Computed values

- As2K2Mn(010) (Ibam): RPBE (remark: on (010), next to As, K and Mn, at a higher saddle than the lowest, with the bond at 1.95 Å) E_TS for N2 dissociation in RPBE 3.491 eV
- Be2Se3Zn (Cc), V_Se⁰, Se-rich: r2SCAN+rVV10 formation energy E_f 3.89 eV
- ordered MgSiAs0.5P1.5 (C2): DFT (r2SCAN) density 2.64 g/cm3, E_compound − E_competing phases 3 meV/atom, energy of cohesion 3.72 eV/atom
- magnesium molybdate(010) (P-1): DFT (r2SCAN) ionization energy 7.18 eV
- Ag2GeS3TeZn(021) (Cm): r2SCAN+rVV10 surface energy σ 0.54 J m-2
- OSc4Sn(10-1) (C2/c): DFT (r2SCAN) surface energy σ 1.22 J m-2
- Bi2Hf (Pnnm): r2SCAN+rVV10 V/N 26.4 Å^3/atom
- Pt4Cu3Al (I4/mmm), (116) surface: DFT (r2SCAN) WF 5.05 eV
- Sr3SnO5 (I4/mcm): r2SCAN+rVV10 enthalpy of formation -2.61 eV/atom
- Bi14MoO24 (P1): G₀W₀@r2SCAN (with r2SCAN's spin-orbit coupling added) smallest direct bandgap in single-shot GW (G₀W₀) with spin–orbit effects 3.87 eV, calculated G₀W₀+SOC gap difference E_g(direct) − E_g(fundamental) 0.07 eV
- Ag2HgSI2 (Cmc21), (310) surface: r2SCAN+rVV10 surface energy σ 0.22 J m-2
- Co5Ga6(001) (Immm), NM calculation: DFT (PBEsol) WF 4.78 eV
- BaRhGe3 (I4mm), (103) surface: DFT (r2SCAN) surface energy σ 0.88 J m-2
- NPd2Zr4 (Fd-3m): DFT (r2SCAN) density 8.08 g/cm3, E_compound − E_competing phases 0 meV/atom, energy of cohesion 6.12 eV/atom, DOS at the Fermi level 0.64 per eV per atom
- SZO (Cmcm): r2SCAN+rVV10 V/N 13.8 Å^3/atom; vs expt.: SrZrO3 (Pnma): volume 13.79 Å³/atom (diffraction)
- Bi3InO6 (R-3): DD-r2SCANH with spin-orbit coupling lowest direct band-to-band transition energy minus band gap in DD-r2SCANH 0.00 eV
- hcp scandium(10-12) (P63/mmc): r2SCAN+rVV10 WF 3.05 eV; vs expt.: Sc (P63/mmc): work function 3.5 eV
- wurtzite indium antimonide (P63mc), Ca_In: the study of a defect (r2SCAN+rVV10, against HSE06's band edges) mid-gap defect formation energy in the most favourable chemical-potential limit 1.54 eV
- O7Ta2Zn2 (Fd-3m): DFT (r2SCAN) shear modulus μ 82 GPa, Young's modulus of elasticity 210 GPa
- Ag9NO11Si2(12-1) (P1): DFT (r2SCAN) (remark: perhaps lowered by a distortion) surface energy σ 0.52 J m-2
- Bi3O7Ta (P-1): DFT (r2SCAN) density 9.30 g/cm3, E_compound − E_competing phases -3 meV/atom, energy of cohesion 5.07 eV/atom; vs expt.: Bi3O7Ta (phase not stated): density 9.327 g/cm³ (from XRD lattice parameters)
- Al2CNb3 (P4132), O_i: DFT (PBEsol) binding energy of an extra oxygen atom to the host lattice 1.98 eV, effective volume of one added oxygen atom 8.5 Å3, net spin moment change of the simulation cell after inserting one oxygen atom 0.00 μ_B
- Ba3O5Sn (I4/mcm): DFT (r2SCAN) bulk modulus K 68 GPa
- CoF2 (P42/mnm): r2SCAN+U bulk modulus K 116 GPa; vs expt.: bulk modulus 102 GPa